[PW91] rhombohedral KNbO3 [R3m]: volume = 13.3 Å³/atom; vs observed: KNbO3 (P4mm): volume 12.98 Å³/atom (diffraction)
[SevenNet-l3i5 (machine-learned potential)] hexagonal Cr4ZnGeC2 [P-6m2]: volume = 11.1 Å³/atom
[r²SCAN+D3(BJ)] wurtzite BP [P63mc]: volume = 11.6 Å³/atom; vs observed: BP (F-43m): volume 11.77 Å³/atom (diffraction)
[MACE-MPA-0 (machine-learned potential)] NaSb2 [C2/m]: volume = 32.5 Å³/atom
[revTPSS] B2 CoFe [Pm-3m]: volume = 11.1 Å³/atom; vs observed: volume 11.66 Å³/atom (diffraction)
[PBE+D3(BJ)] Mo2S3Se [P3m1]: volume = 17.8 Å³/atom
[rev-vdW-DF2] Ge2SbAsTe5 [P3m1]: volume = 28.7 Å³/atom
[LDA] cubic Laves phase CaPd2: volume = 17.7 Å³/atom
[PBEsol] tetragonal ZrSiTe (zirconium silicon telluride) [P4/nmm]: volume = 20.8 Å³/atom; vs observed: volume 21.66 Å³/atom (295 K, diffraction)
[PBEsol] orthorhombic WSiC2 [Pmn21]: volume = 11.5 Å³/atom
[PET-OMat-S (machine-learned potential)] hexagonal close-packed platinum: volume = 15.7 Å³/atom; vs observed: Pt (Fm-3m): volume 15.09 Å³/atom (diffraction)
[PET-OMAD-S+D3(BJ) (machine-learned potential)] W3MoS8 [P-6m2], -1.2% uniaxial strain along [0001]: volume = 16.3 Å³/atom
[LAK] monoclinic Li2YBiS4 [C2/m]: volume = 21.7 Å³/atom
[PBEsol] rhombohedral Au6CdZrSe6 [R3]: volume = 24.2 Å³/atom
[PBE+D3(BJ)] rhombohedral MoSTe [R3m], at 1 GPa: volume = 19.8 Å³/atom
[LDA] trigonal GeSi7C7Sn [P3m1], -0.5% uniaxial strain along [0001]: volume = 11.8 Å³/atom
[GFN1-xTB (tight binding)] trigonal InGa2N3 [P3m1], -2.4% uniaxial strain along [1-100]: volume = 14.1 Å³/atom
[PBEsol] tetragonal HfSnO4 [P-4m2]: volume = 11.2 Å³/atom
[PBE] B2 NiMn [Pm-3m]: volume = 12.4 Å³/atom; vs observed: volume 13.23 Å³/atom (diffraction)
[PBE] Sc2TaBiN4 [P-6m2], +3% uniaxial strain along [1-100]: volume = 12.6 Å³/atom
[r²SCAN+rVV10] cubic Cr (chromium) [Fm-3m]: volume = 11.5 Å³/atom; vs observed: volume 12.46 Å³/atom (diffraction)
[PBEsol] monoclinic Nb2O5 (niobium pentoxide) [P2/m]: volume = 13.7 Å³/atom; vs observed: Nb2O5 (C2/c): volume 11.91 Å³/atom (diffraction)
[PBEsol] orthorhombic InFeNP [Pmm2], +1.5% biaxial strain in the (001) plane: volume = 15.3 Å³/atom
[rev-vdW-DF2] zinc blende indium antimonide [F-43m]: volume = 36.6 Å³/atom; vs observed: volume 33.98 Å³/atom (diffraction)
[MACE-MPA-0+D3(BJ) (machine-learned potential)] monoclinic YSc6N7 [C2/m], +2% biaxial strain in the (010) plane: volume = 12.1 Å³/atom
[LDA] Ga7AlSb8 [Pmm2], -2.4% biaxial strain in the (001) plane: volume = 27.1 Å³/atom
[PBEsol] orthorhombic Fe2Pt3Ni3 [Pmmm]: volume = 12.6 Å³/atom
[SevenNet-0 (machine-learned potential)] SnCd2SeTe2 [Imm2]: volume = 28.3 Å³/atom
[r²SCAN] hexagonal ordered Cd0.125Mg0.875 [P-6m2]: volume = 22.0 Å³/atom
[r²SCAN+D4] zinc blende aluminum arsenide [F-43m], -3% uniaxial strain along [111]: volume = 22.2 Å³/atom; vs observed: unstrained AlAs (F-43m): volume 22.67 Å³/atom (diffraction)
[LDA] tetragonal LaSc [P4/mmm], +1% biaxial strain in the (001) plane: volume = 27.6 Å³/atom
[GFN1-xTB (tight binding)] rhombohedral Co3IrSi4 [R3]: volume = 12.4 Å³/atom